Simulation summary

Within SevenNet-l3i5 (machine-learned potential), the monoclinic SnGe$_{2}$N$_{4}$ (010) surface [P2$_{1}$/m, monoclinic] (8.1-Å-thick slab) is found to have a surface energy of 1.60 J/m2.
Within DFT-PBEsol, F substituting for O (next to 1 In) in Ba3In2O6 [I4/mmm] (8.33% F) is found to have a lattice constant a of 4.250 Å, a lattice constant c of 20.97 Å, a mean distance from the doped site to its nearest neighbour of 2.333 Å and a change in volume per atom of 0.804 %.
A slab cut parallel to the (001) plane of cesium iodide (approximately 12 Å thick, with K on the outermost Cs sites) was studied in PBE+D3, where its ionization energy equals 5.65 eV.
BiTeCl [P63mc] was studied in r2SCAN+D3(BJ), where its formation energy equals -0.70 eV/atom. Measurements on it find a formation enthalpy of -165 kJ/mol (give or take 0.023, at 298 K, from vapour pressures).
trigonal Zn$_{7}$MgO$_{8}$ [P3m1, trigonal] was studied in DFT-PBEsol, where its lattice constant a equals 3.244 Å and its lattice constant c equals 20.82 Å.
the monoclinic PdPtSe$_{2}$S$_{2}$ (010) surface [P2$_{1}$/c, monoclinic] (5.6-Å-thick slab) was studied in HSE06@PBE, where its theoretical band gap equals 0.60 eV.
Within DFT-PBE, the monoclinic aluminium phosphate (001) surface [P2$_{1}$, monoclinic] (4.5-Å-thick slab) is found to have an ionization energy of 8.24 eV.
chalcopyrite silver aluminium selenide [I-42d, tetragonal] was studied in DFT-PBEsol, where its hole mass (harmonic mean over directions) equals 0.324 m_e and its highest zone-centre vibration of the computed cell equals 352.6 cm⁻¹.
A sheet of WMoO6 [Pmn21] (1 layer) was studied in r2SCAN+rVV10, where its mean distance to the nearest neighbour equals 1.776 Å, its height between the outermost atoms equals 6.338 Å, its lattice constant a equals 3.703 Å and its lattice constant b equals 3.811 Å.
the hexagonal CuCo (11-20) surface [P-6m2, hexagonal] (5.0-Å-thick slab) was studied in DFT-PBE, where its net magnetic moment equals 0.88 μB/atom.
Within DFT (r2SCAN), the cubic CdSm (110) surface [Pm-3m, cubic] (5.5-Å-thick slab) is found to have a net magnetic moment of 3.18 μB/atom.
The (100) surface of RuCuAg [I4mm] (3.9 Å film) was studied in PET-OMAD-S (machine-learned potential), where its surface energy equals 1.75 J/m2.
Within DFT (LDA), the A-type yttria (0001) surface (11.6-Å-thick slab) (remark: doubtful: it includes the strain energy of another functional's geometry) is found to have a surface energy of 1.12 J/m2. Experiment gives Y2O3 (cubic, Ia-3) a mean surface energy of 1.66 J/m² (surface enthalpy).
Within DFT-PBE, Sb on the Ge site in monoclinic GeSi$_{2}$N$_{4}$ [Cc, monoclinic] (1-in-4 replacement) is found to have a substitution energy of 3.69 eV.
Within vdW-DF-cx, a free-standing 2D crystal of monoclinic NbAlN$_{2}$Br$_{2}$ [Pm, monoclinic] (1 layer thick) is found to have a theoretical smallest direct gap of 1.947 eV.
La on the Mg site (site 2 of 2) in monoclinic Zn$_{3}$CdMg$_{2}$O$_{6}$ [Cm, monoclinic] (1-in-6 replacement) was studied in PET-MAD-S 1.6 (machine-learned potential), where its substitution energy equals -0.45 eV.
the rhombohedral ReW$_{3}$ (0001) surface [R-3m, rhombohedral] (5.4-Å-thick slab) was studied in DFT-PBEsol, where its surface energy equals 3.65 J/m2.
Within PET-OMat-S (machine-learned potential), a neutral Ga vacancy in zincblende gallium antimonide [F-43m, cubic] (Ga-rich case, periodic cell with 32 atoms) is found to have a formation energy of 1.87 eV.
Sb on the Te site in cubic Hg$_{3}$Te$_{2}$Br$_{2}$ [I2$_{1}$3, cubic] (1-in-8 replacement) was studied in HSE06@PBE (remark: doubtful), where its theoretical widest gap near the Fermi level equals 0.876 eV and its net spin moment of the cell equals 1 μB. Experimentally, undoped Hg3Te2Br2 (cubic, I213) has a band gap of 2.7 eV.
Within PET-OMat-S (machine-learned potential), a neutral Co vacancy in orthorhombic NiCo$_{2}$Fe$_{3}$ [Cmmm, orthorhombic] (relative to the pure elements, supercell of 24 atoms) is found to have a formation energy of 1.41 eV.
the hexagonal tungsten mononitride (10-10) surface [P6$_{3}$/mmc, hexagonal] (4.9-Å-thick slab) was studied in DFT-PBE, where its density of states within about 0.4 eV of the Fermi level equals 0.460 states/eV per atom.
Within DFT-PBE, Pd [Fm-3m] (remark: doubtful) is found to have a density of states within about 0.4 eV of the Fermi level of 1.566 states/eV per atom.
Within DFT (r2SCAN), Si2CGe [R3m] is found to have a density of states within about 0.4 eV of the Fermi level of 0.081 states/eV per atom and a highest zone-centre vibration of the computed cell of 743.1 cm⁻¹.
A free-standing 2D crystal of PbO-type iron(II) telluride (1 layer thick) was studied in optB88-vdW, where its largest spin moment on one atom equals 1.937 μB.